Computed values

Task: estimate the BLYP result for wolframite-type MgWO4 in P2/c.
Answer: elastic constant C33 260 GPa, elastic constant C44 58.5 GPa and elastic constant C66 25.1 GPa

Q: What does r2SCAN give for AlO(OH) in Pmn21?
A: The shear modulus of a randomly oriented polycrystal is 147 GPa, the aggregate Young's modulus is 344 GPa, the Poisson's ratio (polycrystalline average) is 0.168, the elastic constant C11 is 436 GPa, the elastic constant C12 is 72.8 GPa and the elastic constant C13 is 104 GPa.
In experiments on it, the shear modulus is 145.2 GPa (single crystal, Brillouin scattering).

Task: estimate the MS2 result for MnCo2Ge in Fm-3m.
Answer: spin magnetic moment of Co 1.04 Bohr magnetons and spin magnetic moment of Mn 2.97 Bohr magnetons
Measurements on MnCo2Ge (Fm-3m) find an ordered moment of 0.75 μB (for Co, spin moment, neutron scattering) and an ordered moment of 3.25 μB (for Mn, XMCD).

Task: estimate the LAK result for MnBi2Te4 in R-3m.
Answer: lattice constant a 4.443 Å and c-axis lattice parameter 43.426 Å
When MnBi2Te4 (R-3m) is measured, a = 4.328, c = 40.912 Å (single crystal, single-crystal X-ray diffraction).

Q: What does revPBE give for YbNaS2 in R-3m (remark: in its own antiferromagnetic order)?
A: The total magnetic moment per atom is 0.00 μ_B/atom.
Experimentally, it has a saturation moment per atom of 0.4 μB (in a saturating field, in the basal plane, high-field magnetization).

Q: What does HSEsol give for rutile MnF2 in P42/mnm?
A: The low-frequency dielectric constant is 7.4.

Q: What does vdW-DF3-opt2 give for YbTe in Fm-3m?
A: The E_form is -1.55 eV per atom.

Task: estimate the vdW-DF2 result for eta-Ni3Ti.
Answer: bulk modulus 162 GPa

Task: estimate the RPBE result for Fe2B2O5 in P-1.
Answer: lattice constant a 3.199 Å, b-axis lattice constant 6.625 Å, c-axis lattice parameter 9.059 Å, lattice angle α 103.53 deg, β angle 89.08 deg and unit cell angle ∠(a, b) 93.76 deg
In the lab, Fe2B2O5 (P-1) shows a = 3.239, b = 6.168, c = 9.387 Å (single crystal, single-crystal X-ray diffraction, on the paper's own axes).

Q: What does rVV10 give for delta-YH2?
A: The lattice constant a is 5.224 Å.
In the lab, it shows a = 5.205 Å (CaF2 type).

Task: estimate the PBEsol result for Cs2Cd3Te4 in Ibam.
Answer: theoretical band gap 1.57 eV
In experiments on it, the band gap is 2.45 eV (single crystal, direct, undoped).

Task: estimate the SCAN result for Ca5P3O12F in P63/m.
Answer: shear modulus of a randomly oriented polycrystal 49.6 GPa, aggregate Young's modulus 127 GPa, Poisson's ratio (polycrystalline average) 0.283, elastic constant C11 162 GPa, elastic constant C12 52.8 GPa and elastic constant C13 65.1 GPa
Experiment gives Ca5P3O12F (P63/m) a shear modulus of 46.4 GPa (fluorapatite, mineral, ultrasonic), a Young's modulus of 120 GPa (apatite, powder, natural mineral, isotropic compact, extrapolated from high pressure to full density, ultrasonic wave propagation), a Poisson's ratio of 0.27 (fluorapatite, isotropic polycrystalline average), a C11 of 150.5 GPa (fluoroapatite, single crystal), a C12 of 44.5 GPa (fluorapatite, single crystal, 298 K) and a C13 of 63.1 GPa (by ultrasound, on a single crystal).